## K1 La1 O3 Pd1 [C2/m, #12], -0.8% biaxial strain parallel to (010)
GGA-PBE results
remark: doubtful
hole eff. mass (directional harmonic avg.): 3.191 mₑ

## La2C3 [I-43d], -1.5% uniaxial strain along [111]
GGA-PBE results
remark: doubtful: the cells may differ in a second way, such as a distortion that only some of them made, so their differences needn't come from the stated change
volume per atom: 17.1 A^3/atom
measured: unstrained La2C3 (I-43d): volume 17.14 Å³/atom (diffraction)

## cubic perovskite cesium thallium trichloride [Fm-3m, #225], ε_[111] = -1.5%, uniaxial
LDA results
volume per atom: 31.5 A^3/atom

## Al1 Ga2 O6 Sc1 [Cm, #8]
LDA results
calculated band gap Eg: 2.63 eV

## CuAu-ordered Ga2SbAs [P-4m2], +0.5% biaxial strain in the (001) plane
HSE06 results
calculated direct band gap: 0.368 eV
measured: unstrained GaAs0.5Sb0.5 (alloy, F-43m): band gap 0.81 eV

## Ga2 H2 Pb1 [P-3m1, #164]
PET-OMat-S (machine-learned potential) results
remark: without LO-TO splitting
highest optical phonon frequency at Γ: 1279 1/cm

## Ge13 Si1 [R3m, #160], +1.5% biaxial strain parallel to (10-10)
Tersoff (force field) results
strain energy per atom: 5.417 meV per atom
average of the two in-plane principal stresses (tension taken as positive): 2.515 GPa

## CuPt-ordered Ga2PAs [R3m, #160]
GGA-PBEsol results
unit cell dimension a: 3.922 Å
c-axis lattice parameter: 19.22 Å
crystallographic density Dx: 4.773 g cm⁻³
⟨dNN⟩: 2.379 Å
minimum first-shell distance around Ga: 2.354 Å
longest Ga–X distance (X = first-shell neighbor): 2.448 Å

## CuPt-ordered GaAlAs2 [R3m, #160], ε_[0001] = +2.4%, uniaxial
GW (G0W0 from PBE) results
calculated direct band gap: 1.581 eV

## Co3 Ru1 Si4 [R3, #146], +3% biaxial strain parallel to (0001)
MACE-MPA-0 (machine-learned potential) results
strain energy per atom: 24.00 meV per atom
average of the two in-plane principal stresses (tension taken as positive): 10.67 GPa

## Ga2 P1 Sb1 [P-4m2, #115], +1.5% biaxial strain parallel to (001)
GW (G0W0 from PBE) results
calculated direct band gap: 0.578 eV

## molybdenum disulfide, 2D slab
GFN1-xTB (tight binding) results
largest normal-mode wavenumber at the simulation cell's Brillouin-zone center: 381.1 1/cm